DFT results

DFT-HSE06 predicts that copper on the magnesium site (4-fold site) in hexagonal Mg2Ge3O8 (P63mc) (1 of 4 replaced) has a calculated occupied-unoccupied gap of 2.791 eV, a total magnetization of the cell of 1 μB and a largest local spin magnetic moment μ_spin of 0.811 μB.
vdW-DF-C09 gives manganese on the titanium site in orthorhombic LaTiO3 (Pnma) (1 of 8 replaced) (remark: doubtful: the cells may be in different spin or electronic states, so their differences needn't come from the stated change) a D(E) averaged from about 0.4 eV below to about 0.4 eV above E_F of 0.431 states/eV per atom.
DFT-PBEsol gives lead on the platinum site in L11 PtCu (R-3m) (1 of 16 replaced) a D(E) averaged from about 0.4 eV below to about 0.4 eV above E_F of 0.508 states/eV per atom.
SevenNet-0 (machine-learned potential) predicts that a trigonal Sn2NiF6(10-10) slab (P-3) (5.1 Å thick) has a surface energy σ of 0.22 J/m².
DFT-HSE06 predicts that orthorhombic CaTiN2 (Pmmn) has a calculated smallest valence-to-conduction band gap at the same k-point of 1.914 eV.
HISS predicts that a tetragonal GaAl4N2P3(100) slab (I-4m2) (5.4 Å thick) has an ionization energy of 4.72 eV.
DFT-PBEsol predicts that GdScO3 (Pnma) has a K_0 of 175 GPa.
PET-OMat-S (machine-learned potential) predicts that orthorhombic Ni2MoGe3 (Pmc21) has a V/N of 14.3 Å³ per atom.
vdW-DF-C09 predicts that an orthorhombic YTaN2O(110) slab (Pmc21) (9.0 Å thick) (remark: doubtful: it includes the strain energy of another functional's geometry) has a surface energy σ of 2.34 J/m².
DFT-r2SCAN gives rhombohedral perovskite KNbO3 a V/N of 13.0 Å³ per atom. In the lab, KNbO3 (P4mm) shows a volume of 12.98 Å³/atom (diffraction).
AM05 gives neutral zinc on the zirconium site in cubic ZrZn3 (Pm-3m) (supercell of 32 atoms) a D(E) averaged from about 0.4 eV below to about 0.4 eV above E_F of 0.622 states/eV per atom.
DFT-HSE06 gives monoclinic Mn5BeTe6 (Cm) (remark: not the ground state) a mean bond length at the Be site for 4-fold coordination of 2.487 Å and a mean bond length at the Mn site for 4-fold coordination of 2.771 Å.